Simulation summary

Li3In (I4/mmm) by HSE12s => mean atomic volume 18.5 Å³/atom
Hf6NiBi2 (P-62m, no. 189) by r2SCAN meta-GGA => mean atomic volume 21.3 Å³/atom
Cd3Ga3Si2SbO14 (P321, no. 150) by DFT (PBEsol) => mean atomic volume 12.1 Å³/atom
PdAu5Cu4 (Cmmm) by vdW-DF3-opt2 => mean atomic volume 14.8 Å³/atom
RbCeTe2 (R-3m) by DFT (PBEsol) => mean atomic volume 38.4 Å³/atom; vs expt.: volume 39.57 Å³/atom (diffraction)
YNi7Al4 (Pm) by HSE06 hybrid DFT => mean atomic volume 13.0 Å³/atom
LaLuAl2O6 (P4/mmm, no. 123) by TPSS => mean atomic volume 10.2 Å³/atom
ordered Ta0.5Nb0.5Pd3 (P-6m2, no. 187) by PET-OMat-S (machine-learned potential) => mean atomic volume 15.6 Å³/atom
Si3ZrO8 (P-42m) by DFT (PBEsol) => mean atomic volume 9.7 Å³/atom
NbCo4Ti5 (P4/mmm, no. 123), at 3 GPa by CHGNet 0.3.0 (machine-learned potential) => mean atomic volume 13.8 Å³/atom
ZnTi2Te4 (C2/m, no. 12) by vdW-DF-C09 => mean atomic volume 24.4 Å³/atom
TiZrS2Se2 (C2/m, no. 12) by BEEF-vdW => mean atomic volume 24.5 Å³/atom
Fe2Co3Ni2 (R3m, no. 160) by DFT (PBEsol) => mean atomic volume 10.6 Å³/atom
La3AsS3 (P21/m), +0.8% uniaxial strain along [001] by MACE-MPA-0+D3(BJ) (machine-learned potential) => mean atomic volume 28.1 Å³/atom
Mn6NiBi2 (P-62m, no. 189) by r2SCAN meta-GGA => mean atomic volume 18.7 Å³/atom
Sn3Be2Se4Te (R3m, no. 160) by PET-OMat-S (machine-learned potential) => mean atomic volume 29.6 Å³/atom
SrCu2O2 (I4_1/amd, no. 141) by r2SCAN meta-GGA => mean atomic volume 14.7 Å³/atom
Al4B3P7 (Imm2) by DFT (PBEsol) => mean atomic volume 16.2 Å³/atom
AuSn (P4/mmm, no. 123) by DFT (PBEsol) => mean atomic volume 21.2 Å³/atom; vs expt.: AuSn (P63/mmc): volume 22.35 Å³/atom (diffraction)
LiTiPtGa (F-43m, no. 216) by r2SCAN meta-GGA => mean atomic volume 14.2 Å³/atom
C15 CaNi2 (Fd-3m, no. 227) by HSEsol => mean atomic volume 14.6 Å³/atom
BiGaAs2 (R3m, no. 160) by r2SCAN+rVV10 => mean atomic volume 27.0 Å³/atom
Cd4CuO5 (R3m, no. 160), at 8 GPa by PET-OMat-S (machine-learned potential) => mean atomic volume 14.8 Å³/atom
Al3Se2S (P3m1, no. 156), at 3 GPa by PET-OMat-S+D3(BJ) (machine-learned potential) => mean atomic volume 21.7 Å³/atom